Simulation summary

r2SCAN+rVV10 run on Mg2SnS4 (Cmmm) finished: V/N = 20.1 A^3/atom
r2SCAN run on orthorhombic inverse perovskite Ca3SiO(1 2 0) slab (Pnma) finished: surface energy = 1.01 J m-2
r2SCAN+U run on MgCrV(PO4)2F2 (P-1) finished: formation energy from the elements = -2.75 eV/atom
r2SCAN+rVV10 run on Cs2Hf(O2)F4 (C2) finished: shear modulus = 9 GPa, Young's modulus E = 25 GPa
r2SCAN run on Bi2CoFeO6 (R3), (10-14) surface finished: surface energy = 1.06 J m-2
r2SCAN run on YScO4H2 (R-3m) finished: formation energy from the elements = -2.71 eV/atom
r2SCAN run on ZnAl4P4S (P3m1), temperature: 300, grain: 20 finished: κph ∥ c (300 K, BTE, r2SCAN) = 15.39 W/(m K)
r2SCAN run on Li4RuGa2 (R-3m) finished: V/N = 14.6 A^3/atom
r2SCAN run on Ba6IrPt (R3) finished: bulk modulus = 11 GPa
r2SCAN run on LiCr2Te4 (Fd-3m) finished: ρ = 5.54 g/cc, E_coh per atom = 3.09 eV/atom, N(EF) = 0.40 per eV per atom
r2SCAN+D4 run on 3R-WS2 (R3m) finished: formation energy from the elements = -0.92 eV/atom; vs experiment: WS2 (P63/mmc): formation enthalpy = -259.4 kJ/mol (thermochemical tables)
r2SCAN run on Cr3Ga (Fm-3m) finished: maximum on-site magnetic moment = 2.76 μB, saturation magnetisation μ_0M_s = 0.64 T, magnitude of the spin polarisation P at the Fermi energy = 74 %
r2SCAN run on VWTc2(2 1 1) slab (Fm-3m) finished: surface energy = 3.23 J m-2
r2SCAN run on SrFe2O4(1 1 0) slab (P21/c) (remark: may be polar) finished: surface energy = 1.07 J m-2
r2SCAN run on Li5Ag2As (P4/mmm) finished: calculated bandgap = 0.00 eV
r2SCAN+rVV10 run on LiBe5NOF12 (P1) finished: ρ = 2.25 g/cc, ΔE vs. competing phases = 22 meV per atom, E_coh per atom = 4.99 eV/atom
r2SCAN run on Al3O3N (R-3m) finished: bulk modulus = 234 GPa
r2SCAN+rVV10 run on Ta2GeTe (P-6m2) finished: formation energy from the elements = -0.12 eV/atom
r2SCAN run on Pt3Ga3Si4 (Im-3m) finished: bulk modulus = 153 GPa
anisotropic Eliashberg theory in r2SCAN run on ScAl2C2 (P-3m1), spin-orbit: if heavy finished: anisotropic Eliashberg Tc with the r2SCAN functional (incl. SOC correction, if any) = 0.3 K
r2SCAN, for one domain at 0 K run on Zn16Zr15TiN32 (P1) finished: absolute value of the piezoelectric charge constant d33 along the c axis = 199.4 pC/N
r2SCAN run on ZnSc8Ti9N18(1 0 0) slab (C2/m) finished: E_vac − EF = 2.50 eV
r2SCAN run on BiScTeO6(11-24) slab (P-31c) finished: surface energy = 0.96 J m-2
r2SCAN+U run on monoclinic Ba2TiO4 finished: formation energy from the elements = -3.30 eV/atom; vs experiment: formation enthalpy = -2243 kJ/mol (298 K)